DFT results

We ran DFT-PBEsol on Ba₂NiMoSe₆ in Fm3̄m, no. 225 and found that its V/N is 24 Å3/atom.
We ran DFT-PBEsol on Cs₂HgGeBr₆ in P4/mmm, no. 123 and found that its V/N is 33 Å3/atom.
Experiment gives Ga (Cmce) a highest zone-centre phonon of 246 cm⁻¹ (Raman scattering). We ran MACE-MPA-0 (machine-learned potential) on Ga in Cmce, no. 64 (remark: without LO-TO splitting) and found that its highest-frequency Γ mode without LO–TO splitting is 197 cm-1.
We ran DFT-PBE on hexagonal close-packed Y (at 4 GPa) and found that its relative change in volume ΔV/V0 is -8.336 %.